DFT results

r²SCAN+rVV10 predicts that Cr2Cu5Ni (I4/mmm, tetragonal) has a magnetic moment of 1.11 μ_B/atom.
In experiments on unstrained WP2 (Cmc21), the band gap is 0 eV (a metal, no gap). rSCAN gives WP2 (Cmc21) (+2.25% shear strain between [001] and [100]) a computed band gap of 0.00 eV.
rSCAN gives Al2BiLuO6 (P4/mmm, tetragonal) (remark: doubtful: it includes the strain energy of another functional's geometry) an enthalpy of formation of -2.88 eV/atom.
DFT-HSE06 predicts that Fe2TaTi5 (P-4m2, tetragonal) has a computed band gap of 0.00 eV.
LMBJ predicts that Au2BiK4P (Amm2, orthorhombic) (remark: doubtful) has a hole effective mass (harmonic mean over directions) of 2.000 m_0.
DFT (LDA) gives ordered Zr0.5Ti0.5N (Cm, monoclinic) an average DOS within approximately ±0.4 eV of the Fermi level of 0.395 states/eV per atom.
r²SCAN+rVV10 gives MoS2Te2Ti (P-6m2, hexagonal) ((0001)-plane biaxial strain: +2.25%) a magnetic moment of 0.03 μ_B/atom.
PET-OMAD-S (machine-learned potential) gives Ir2La3Rh2Zr (P4mm, tetragonal) a min. optical phonon freq. at Γ (imag. as negative) of 20.27 cm⁻¹.
DFT (LDA) predicts that MgCdZn2TeSe3 (Pm) (remark: doubtful: it includes the strain energy of another functional's geometry) has an enthalpy of formation of -0.59 eV/atom.
DSH predicts that C7H7ClO4 (P-1, triclinic) (+4.5% biaxial strain in (010), no Poisson relaxation) has a computed lowest direct bandgap of 6.044 eV.
PBEsol+DMFT predicts that CuO (R3m, rhombohedral) has a largest screened d-shell local moment in the paramagnetic phase of 0.937 μB and a largest unscreened (instantaneous) d-shell local moment of 0.973 μB.
DFT-r2SCAN gives Co2MoNiSi5 (Cm, monoclinic) (uniaxial strain ε = +0.5% along [001]) a longest Ni–neighbour distance in the first coordination sphere of 2.409 angstrom and a mean ε_trans of -0.148 %.
PET-OMat-S (machine-learned potential) gives AgAsSc2Se2 (I-4m2, tetragonal) an enthalpy of formation of -0.94 eV/atom.
GAM gives Ba2OTe (P4/nmm, tetragonal) (-3% biaxial strain in (001), no Poisson relaxation) a conduction-band effective mass of 0.39 m_0.
DD-r²SCANH gives pyrochlore Bi2O7Sn2 (Fd-3m, cubic) ((110)-plane biaxial strain: -1%) a computed lowest direct bandgap of 4.645 eV.
rev-vdW-DF2 gives AuAsS (Pca21) (+1.5% biaxial strain in the (001) plane) a mean atomic volume of 22.4 Å³ per atom.
DFT-PBEsol predicts that La2MoO6 (I-42m, tetragonal) (pressurized to 3 GPa) has a median photon energy hν for optical transitions of 7.659 eV.
AM05 predicts that AsIn2PS6 (Pmmn, orthorhombic) has a conduction-band effective mass of 1.06 m_0.
DFT-r2SCAN predicts that Mg2SnO4 (C2/m) has a computed lowest direct bandgap of 3.551 eV.
DFT-HSE06 predicts that Ca2HfO4 (I4/mmm) has a calculated density of 5.442 g cm⁻³, a ⟨dNN⟩ of 2.078 angstrom, a lattice parameter a of 4.041 angstrom, a cell length c of 12.06 angstrom and an average Hf-site bond length (6 nearest neighbors) of 2.034 angstrom.
MACE-MPA-0 (machine-learned potential) gives Co4FeMn3 (I4/mmm, tetragonal) a mean atomic volume of 11.1 Å³ per atom.
DFT-HSE06 predicts that LiPt2 (Fd-3m, cubic) has a computed band gap of 0.00 eV.
DFT-r2SCAN gives Mo2Ru3W (P-6m2, hexagonal) a lattice parameter a of 2.762 angstrom, a cell length c of 13.31 angstrom, a calculated density of 12.82 g cm⁻³ and a ⟨dNN⟩ of 2.726 angstrom.
DFT-PBEsol gives Cu2SSe3SnZn (P1, triclinic) (uniaxial strain ε = -1.5% along [001]) an elastic strain energy of 1.137 meV per atom and a uniaxial stress (+ tensile, − compressive) of -1.078 GPa.
HISS gives ordered TiSnS3.5Se0.5 (P3m1, trigonal) (lattice fixed to that of Hf2Sn2S7Se) a computed band gap of 1.39 eV.
GW (G0W0@r²SCAN) gives Al2Ga2BP5 (R3m) (R3m order with 0% unlike pairs) a computed band gap of 1.60 eV.
DFT (LDA) gives Au4Zr (I4/m, tetragonal) an average DOS within approximately ±0.2 eV of the Fermi level of 0.390 states/eV per atom.
PET-OMat-S (machine-learned potential) predicts that Y3Te2Se2 (C2/m) has a mean atomic volume of 29.8 Å³ per atom.
DFT-PBEsol gives AgDyLa2 (I4/mmm, tetragonal) an average DOS within approximately ±0.2 eV of the Fermi level of 2.960 states/eV per atom, a spin polarization ratio near the Fermi energy of -56.02 % and a highest spin moment of any atom of 4.673 μB.
DFT-PBEsol predicts that Pu4SeS3 (Pm-3m) (+2.4% biaxial strain in the (001) plane, other dimensions held) has a ⟨dNN⟩ of 2.789 angstrom, a smallest first-neighbour distance of plutonium of 2.789 angstrom and a longest Pu–neighbour distance in the first coordination sphere of 2.856 angstrom.
DFT (LDA) predicts that SnSi3O6 (R3) (on the lattice of SnGe3O6) has a hole effective mass (harmonic mean over directions) of 0.634 m_0.
PET-OMat-S (machine-learned potential) predicts that BaP2Zr (P4/nmm, tetragonal) has a min. optical phonon freq. at Γ (imag. as negative) of 52.66 cm⁻¹.